DFT results

1. Lu2O3 (space group Ia-3): B3LYP isotropic shear modulus 74.4 GPa, isotropic Young's modulus 192 GPa, isotropic Poisson's ratio 0.291, elastic constant C11 239 GPa, elastic constant C12 110 GPa, elastic constant C13 110 GPa; vs expt.: shear modulus = 69.31 GPa (Mn2O3 type, polycrystal, 293 K, 96% dense, resonance), Young's modulus = 204 GPa, Poisson's ratio = 0.3 (ceramic)
2. magnetite (Fe3O4) (space group Fd-3m, cubic): r2SCAN+rVV10 cohesive energy 5.42 eV per atom; vs expt.: cohesive energy = 3364 kJ/mol (298.15 K, atomisation enthalpy at 298 K)
3. alpha-CaF2: PBEsol theoretical band gap 7.25 eV; vs expt.: band gap = 11.6 eV
4. wolframite InTaO4: PBE0 elastic constant C33 321 GPa, elastic constant C44 82.0 GPa, elastic constant C66 74.7 GPa
5. aragonite (CaCO3): PBE0 theoretical least direct gap 7.04 eV
6. orthorhombic CaSnO3: B3LYP lattice constant a 5.723 Å, lattice constant b 7.960 Å, lattice constant c 5.555 Å; vs expt.: a = 3.93 Å (perovskite, cubic perovskite cell, on the paper's own axes)
7. rhombohedral CsGeCl3: vdW-DF-cx volume 30.8 Å³ per atom
8. tetragonal Ni3P: r2SCAN lattice constant a 8.871 Å, lattice constant c 4.321 Å; vs expt.: a = 8.94, c = 4.4 Å (Fe3P type)
9. perovskite NdScO3: PBE+D3 (remark: of the electrons alone, at long wavelengths) refractive index 2.21, birefringence 0.0609; vs expt.: NdScO3 (Pnma): refractive index = 2.15 (film, ellipsometry at 400 nm)
10. Ru2Ge3 (space group P-4c2): r2SCAN lattice constant a 5.738 Å, lattice constant c 9.281 Å; vs expt.: a = 5.709 Å (tetragonal Ru2Si3 type, x-ray diffraction)
11. Eu3Fe5O12 (space group Ia-3d, cubic): HSE06 formation energy -2.28 eV per atom
12. BaGa2Ge2O8 (space group P21/c): RPBE static dielectric constant 8.6; vs expt.: static permittivity = 7 (P21/a, ceramic, at ~13 GHz, 98% dense)
13. BaFe2Se3 (space group Pnma): HSE06 volume 26.1 Å³ per atom; vs expt.: volume = 25.21 Å³/atom (300 K, diffraction)
14. rocksalt SrO (space group Fm-3m, cubic): rVV10 theoretical least direct gap 3.34 eV; vs expt.: smallest direct gap = 5.79 eV (NaCl structure, 2 K, at X)
15. halite (NaCl): LDA bulk modulus 32 GPa; vs expt.: bulk modulus = 25.3 GPa
16. ScAu2 (space group I4/mmm), on the r2SCAN structure: RPA formation energy -0.83 eV per atom; vs expt.: formation enthalpy = -250.2 kJ/mol, or -0.8644 eV/atom (high-temperature direct synthesis calorimetry)
17. calcite-type FeBO3: BLYP (remark: the highest polar mode's) TO phonon at Γ 1123 cm⁻¹
18. rhombohedral Cs4PbBr6: r2SCANh highest phonon at Γ with LO-TO splitting 127 cm⁻¹
19. olivine LiMnPO4: HSE06+D3 (remark: D3 may have made this false) electronic permittivity 2.82
20. WCl4 (space group C2/m): r2SCANh theoretical least direct gap 1.23 eV
21. V (space group Im-3m): PBE isotropic shear modulus 35.5 GPa, isotropic Young's modulus 99.9 GPa, isotropic Poisson's ratio 0.409, elastic constant C11 269 GPa, elastic constant C12 141 GPa, elastic constant C13 141 GPa; vs expt.: shear modulus = 47.9 GPa (by shock compression), Young's modulus = 127 GPa, Poisson's ratio = 0.365 (isotropic mean value), C11 = 230 GPa (bcc, single crystal), C12 = 118.7 GPa (bcc, single crystal, 298 K)
22. AlB2-type TiB2 (space group P6/mmm): r2SCAN-L formation energy -1.05 eV per atom; vs expt.: formation enthalpy = -71 kcal/mol (C32, hexagonal)
23. Sr(OH)2 (space group Pnma, orthorhombic): revPBE (remark: it relaxed far from the starting structure) formation energy -1.72 eV per atom; vs expt.: formation enthalpy = -959.4 kJ/mol (298 K)
24. hexagonal MnPtGa (space group P6_3/mmc, hexagonal): revTPSS spin moment of Mn 3.58 μB
25. AgBiP2Se6 (space group R-3), on the r2SCAN+rVV10 structure: G0W0@HSE06 theoretical least direct gap 2.40 eV; vs expt.: smallest direct gap = 1.67 eV (20 K, micro-thermoreflectance)
26. defect chalcopyrite CdGa2S4, at the r2SCAN geometry: r2SCAN0 theoretical band gap 4.28 eV; vs expt.: band gap = 3.44 eV (defect chalcopyrite, 298 K)
27. KZn4(BO3)3 (space group P2/c, monoclinic), at the r2SCAN geometry: HSE06 theoretical least direct gap 4.78 eV
28. Sc5Ge3 (space group P63/mcm): HSE06 volume 20.1 Å³ per atom
29. rocksalt RbF (space group Fm-3m, cubic), at the r2SCAN geometry: r2SCAN with independent particles and G0W0's gap, at long wavelengths refractive index 1.39, birefringence 0.000; vs expt.: refractive index = 1.397 (at 589 nm)
30. SrBi2O6 (space group P-31m, trigonal): RPBE lattice constant a 5.684 Å, lattice constant c 5.559 Å; vs expt.: a = 5.541, c = 5.34 Å (diffraction)
31. CaC2-type LuC2 (space group I4/mmm, tetragonal): r2SCAN lattice constant a 3.557 Å, lattice constant c 6.021 Å; vs expt.: a = 3.563, c = 5.964 Å (CaC2 type, 297 K, neutron diffraction)
32. Rb4Ge(P2S6)2 (space group C2/c, monoclinic): HSE06 theoretical least direct gap 3.44 eV